orthorhombic Ba4Mn2O5S [C2221, No. 20] by a learned potential, on a structure that the potential relaxed and DFT didn't -> volume by a learned potential, on a structure that it relaxed and DFT didn't 20.30 Å³ per atom, formation energy by a learned potential, on a structure that it relaxed and DFT didn't -2.467 eV per atom, energy above rivals by a learned potential, on a structure that it relaxed and DFT didn't 87 meV per atom
tetragonal LaTiGe [P4/nmm, No. 129] by r2SCAN+rVV10 -> net magnetic moment 0.1 μB per atom
orthorhombic LaZn2Al [Cmcm, No. 63] by DFT (PBE) -> density 5.62 g/cm³, energy above competing phases 48 meV/atom, cohesive energy 2.85 eV/atom, states at Fermi level 0.71 per eV per atom
monoclinic Na2PdF4 [P21/c, No. 14] by r2SCAN meta-GGA -> formation energy -2.3 eV per atom
monoclinic K2MgHfSe4 [P2/m, No. 10] by r2SCAN+rVV10 -> energy to give off solid Se 2.36 eV per Se atom, mass that the first step gives off as Se 13.2 %
trigonal ThGeI6 [P-31c, No. 163] by HSE06 hybrid DFT -> calculated least direct gap 2.85 eV
monoclinic K3CoF6 [C2/c, No. 15] by r2SCAN+U -> formation energy -2.8 eV per atom
monoclinic double perovskite Sr2LuTaO6 by r2SCAN meta-GGA -> electronic permittivity by r2SCAN 4.12
cubic MnFeAu2 [Fm-3m, No. 225] by r2SCAN+rVV10 -> formation energy -0.1 eV per atom
monoclinic Cr2WTe6 [P21/m, No. 11] by DFT (PBE) -> largest atomic moment 2.56 μB, magnetisation 0.00 T, size of the spin polarisation at Fermi level 0.0 %, lead of parallel spins over the best other order -83 meV per magnetic atom
trigonal NaBiCd2Se4 [P-3m1, No. 164] by a Pourbaix diagram (r2SCAN, with tabulated energies of ions and oxides) -> largest share of its atoms other than O and H that dissolve or leave as gas at pH 7 from −0.7 to 0.7 V 81 %, volume of the solids with oxygen that it turns into where it is least stable at pH 7 from −0.7 to 0.7 V, over its own 0.3, largest driving force to decompose in water at pH 7 from −0.7 to 0.7 V 0.53 eV per atom
triclinic GdFe(NH2)6 [P-1, No. 2] by r2SCAN+rVV10 -> formation energy -0.4 eV per atom
hexagonal ordered NiSe0.5S0.5 [P-6m2, No. 187] by DFT (PBE) -> formation energy -0.2 eV per atom
hexagonal BaPb2Cl6 [P-62c, No. 190] by r2SCAN+rVV10 -> formation energy -2.0 eV per atom
hexagonal Sc6Ni5Al7 [P-6, No. 174] by DFT (PBE) -> net magnetic moment 0.0 μB per atom
rhombohedral In6RhCl3 [R-3c, No. 167] by r2SCAN+rVV10 -> calculated band gap 0.0 eV
L21 Co2NbAl by DFT-LDA -> formation energy -0.4 eV per atom
monoclinic RbTlPbO2 [P21/c, No. 14] by HSE06 hybrid DFT -> calculated band gap 2.2 eV
1T-RhTe2 [P-3m1, No. 164] by r2SCAN+D4 -> volume 24 Å³ per atom [experiment: RhTe2 (Pa-3): volume 22.27 Å³/atom (diffraction)]
BaICl [Pnma] by DFT (PBE) -> net magnetic moment 0.0 μB per atom
CsBaBiWO6 [F-43m] by r2SCAN meta-GGA -> volume 16 Å³ per atom
tetragonal Zr4NiP [P4/mcc, No. 124] by r2SCAN meta-GGA -> net magnetic moment 0.0 μB per atom
NaCl-type ThC by r2SCAN meta-GGA -> shear modulus 78.1 GPa, Young's modulus 198 GPa
rhombohedral Ba4CoO5 [R-3m, No. 166] by r2SCAN+U -> formation energy -2.5 eV per atom